Q: What does r²SCANh give for corundum (Al2O3)?
A: The computed minimum direct band gap is 8.17 eV.
In experiments on it, the band gap is 8.8 eV (α (sapphire)).

Task: estimate the DFT-HSE06 result for CsSnI3 in Pnma (remark: it relaxed far from the starting structure).
Answer: computed minimum direct band gap 1.22 eV

Task: estimate the HSE06, corrected for spin-orbit coupling result for CdI2-type SnSe2.
Answer: computed minimum direct band gap 1.83 eV
As measured, it has a smallest direct gap of 1.62 eV (optical measurement).

Task: estimate the DFT-HSE06 result for K4Ge(P2S6)2 in C2/c (on the r2SCAN+rVV10 structure).
Answer: computed minimum direct band gap 3.22 eV

Task: estimate the PBE+D3 result for K2Mo2O7 in P-1.
Answer: computed minimum direct band gap 3.43 eV

Q: What does QSGW give for Bi2WO6 in Pca2_1 (with r2SCAN cell and atomic positions)?
A: The computed minimum direct band gap is 4.43 eV.

Task: estimate the B3LYP result for K2S in Fm-3m (on the r2SCAN+rVV10 structure).
Answer: computed minimum direct band gap 3.93 eV

Task: estimate the LC-ωPBE result for LaSbS2Br2 in P2_1/c (geometry optimized at the r²SCAN+rVV10 level).
Answer: computed minimum direct band gap 7.79 eV

Q: What does DD-r²SCANH give for Ca5(BO3)3F in Cm (with r2SCAN cell and atomic positions)?
A: The computed minimum direct band gap is 8.07 eV.

Q: What does r²SCAN0 give for SrCrO4 in P21/c?
A: The computed minimum direct band gap is 5.52 eV.

Task: estimate the G0W0 from HSE06 result for InF3 in R-3c (with r2SCAN cell and atomic positions).
Answer: computed minimum direct band gap 9.13 eV
As measured, it has a band gap of 8.2 eV.

Task: estimate the PBE+U result for CdCl2-type NiCl2 in R-3m.
Answer: computed minimum direct band gap 3.67 eV
Experimentally, NiCl2 (R-3m) has a band gap of 4.7 eV (single crystal, 100 K, photoconductivity).

Q: What does DFT (LDA) give for calcite-type ZnCO3?
A: The computed minimum direct band gap is 4.66 eV.

Q: What does DFT-HSE06 give for Na3WO4Cl in P4/nmm?
A: The computed minimum direct band gap is 6.26 eV.

Q: What does r²SCANh give for KSb5S8 in Pc (geometry optimized at the r²SCAN+rVV10 level)?
A: The computed minimum direct band gap is 2.28 eV.
When it is measured, the optical gap is 1.82 eV (crystalline).

Q: What does HSEsol give for B1 ScN?
A: The computed minimum direct band gap is 1.88 eV.
Experiment gives it a smallest direct gap of 2.1 eV (rock-salt).

Q: What does r²SCAN+D4 give for Al2W3O12 in Pbcn?
A: The computed minimum direct band gap is 5.10 eV.

Q: What does rVV10 give for TlHgCl3 in Pnma?
A: The computed minimum direct band gap is 2.08 eV.
As measured, it has a band gap of 2.74 eV (single crystal, 292 K, optical absorption edge).

Task: estimate the r²SCANh result for zinc-blende GaSb in F-43m (on the r2SCAN+rVV10 structure).
Answer: computed minimum direct band gap 0.95 eV
Experiment gives it a band gap of 0.73 eV (zincblende, 300 K).

Task: estimate the DFT-HSE06 result for chalcopyrite AgGaS2.
Answer: computed minimum direct band gap 2.23 eV
When it is measured, the band gap is 2.7 eV (chalcopyrite, 298 K).

Q: What does PBE+D3 give for Be2C in Fm-3m?
A: The computed minimum direct band gap is 4.21 eV.

Q: What does rev-vdW-DF2 give for B3 AlSb?
A: The computed minimum direct band gap is 1.35 eV.
When it is measured, the smallest direct gap is 2.3 eV (300 K).

Q: What does r²SCANh give for Ta2NiS5 in Cmcm?
A: The computed minimum direct band gap is 0.57 eV.
As measured, it has a band gap of 0.27 eV (orthorhombic layered Cmcm, single crystal, infrared spectroscopy).

Task: estimate the vdW-DF3-opt2 result for NbI5 in P-1.
Answer: computed minimum direct band gap 0.70 eV